Calculated properties

At the rSCAN level, GeO4Zr (space group Cmmm) (biaxial ε∥ = +0.8%, (010) plane) shows a calculated smallest direct gap of 1.847 eV.
According to GFN1-xTB (tight binding), B2NP (space group Pmn21) (uniaxial strain ∥ [010]: -0.75%) has a calculated smallest direct gap of 2.150 eV.
At the DD-r2SCANH level, InO4V (space group Cmcm) (uniaxial strain ∥ [100]: +1.6%) shows a calculated smallest direct gap of 5.832 eV.
As measured, AsLiZn (F-43m) has a band gap of 1.51 eV (300 K, optical absorption edge). According to HSE06, AsLiZn (space group P63mc) has a calculated smallest direct gap of 1.390 eV.